Computed values

HfTiVN3 (Imm2), (010) surface, 6.5 Å film by r²SCAN (remark: doubtful) -> largest spin moment on one atom 1.776 μB
CuSnO2 (P4mm), sheet, 1 layer by PBE+D3(BJ) -> mean distance to the nearest neighbour 2.021 Å, height between the outermost atoms 1.552 Å, lattice constant a 3.821 Å
In4TeSe2S (Pm), sheet, 2 layers by PBEsol+D3(BJ) -> hole mass (harmonic mean over directions) 2.146 m_e
ZrHf4S10, arsenic dopant on a sulfur site (AsS) (site 3 of 3) in a sheet, with 10% arsenic by PBEsol -> work function 6.22 eV
Sb2InP3 (P-6m2), (11-20) surface, 6.9 Å film by PBEsol -> work function 4.48 eV
trigonal SnGe2 (P3m1), neutral tin vacancy defect (VSn) (site 2 of 2), supercell of 24 atoms by LDA -> density of states within about 0.4 eV of the Fermi level 0.303 states/eV per atom
monoclinic WTaS4 (Cm), freestanding sheet, thickness 1 layer by MACE-MPA-0 (machine-learned potential) (remark: doubtful: it includes the strain energy of another functional's geometry) -> formation energy -0.94 eV/atom
monoclinic Sn3ZrS8 (C2/m) by r2SCAN+D3(BJ) -> lattice constant a 24.44 Å, lattice constant b 3.657 Å, lattice constant c 6.369 Å, β of the conventional cell 104.3 °
monoclinic AlGa3O6 (Cm), neutral aluminum-on-gallium antisite (AlGa) (site 3 of 3), vs. pure elements, 30 atoms/cell by LDA (remark: doubtful: it includes the strain energy of another functional's geometry) -> formation energy -2.98 eV
orthorhombic CdMg4O5 (Immm) by PBE -> transverse speed of sound in a polycrystal 4.443 km/s, elastic Debye temperature 669.9 K
Sn4Ge2HfSiO16 (Fmmm), neutral Sn vacancy (site 1 of 2), 24-atom cell by r²SCAN -> net spin moment of the cell 4 μB, largest spin moment on one atom 0.422 μB
wurtzite zinc oxide (P6_3mc) by PET-OMAD-S (machine-learned potential) -> volume 11.8 Å³/atom [observed: volume 11.90 Å³/atom (293 K, diffraction)]
Hf3ZrS8 (C2/m), sheet, 1 layer by vdW-DF-cx -> theoretical band gap 1.08 eV
orthorhombic In2SeS (Pmn2_1) by PET-OMat-S (machine-learned potential) -> shear modulus (Hill average) 13.16 GPa, Young's modulus (Hill average) 31.56 GPa, Poisson's ratio (Hill average) 0.199, longitudinal speed of sound in a polycrystal 2.627 km/s, transverse speed of sound in a polycrystal 1.610 km/s, elastic Debye temperature 174.6 K
tetragonal Hf2Ge (I4/mcm), neutral hafnium vacancy defect (VHf), supercell of 24 atoms by PBEsol -> mean outward shift of the defect site's first shell of neighbours -0.005 Å, largest shift of a host atom 0.178 Å
cubic GeTe (Fm-3m), (100) surface, 18.0 Å film by PBEsol -> electron affinity 3.86 eV [observed: GeTe (R3m): electron affinity 4.2 eV (2e+20 carriers per cm³, from Al-Al2O3-GeTe junction, tunnelling)]
monoclinic Pt3TeSSe4 (Cm), neutral platinum vacancy defect (VPt) (next to 1 S, 3 Se and 2 Te), supercell of 27 atoms by LDA (remark: doubtful: the cell, or its vacuum, may be too small for this result) -> density of states within about 0.4 eV of the Fermi level 0.253 states/eV per atom
monoclinic AlInO3 (C2/m) by PBEsol -> formation energy -2.36 eV/atom
tetragonal titanium dioxide (P4_2/nmc) by PBEsol -> highest zone-centre vibration of the computed cell 751.1 cm⁻¹
Mg2Cd3SeTe4 (Cm) by PBE -> theoretical smallest direct gap 1.128 eV
PtNi3Al4 (P4/mmm), Ag substituting for Ni (site 2 of 2), 8.33% Ag by PBE -> lattice constant a 5.886 Å, lattice constant c 3.024 Å, mean distance from the doped site to its 8 nearest neighbours 2.601 Å, change in volume per atom 2.307 %
orthorhombic Sn8AuPd (C222) by MACE-MPA-0 (machine-learned potential) -> shear modulus (Hill average) 9.87 GPa, Young's modulus (Hill average) 27.86 GPa, Poisson's ratio (Hill average) 0.411, longitudinal speed of sound in a polycrystal 2.824 km/s, transverse speed of sound in a polycrystal 1.098 km/s, elastic Debye temperature 126.1 K
Si4H, freestanding sheet, H → Cl in the outermost H layer by r²SCAN -> ionization potential 5.89 eV
hexagonal CuPt (P-6m2), (11-20) facet, 6.8 Å thick by PET-MAD-S 1.6 (machine-learned potential) -> surface energy 2.04 J/m2